DFT results

crystal	symmetry	method	result	experiment
zinc-blende GaAs	F-43m	GGA-PBEsol	lattice constant a 5.658 Å	a = 5.653 Å (sphalerite, 298 K)
orthorhombic potassium cyanide	Pmmn	GGA-PBE	lattice constant a 4.255 Å; cell parameter along the b axis 6.234 Å; c lattice constant 5.334 Å	a = 4.187 Å (45 K, time-of-flight neutron powder diffraction, on the paper's own axes)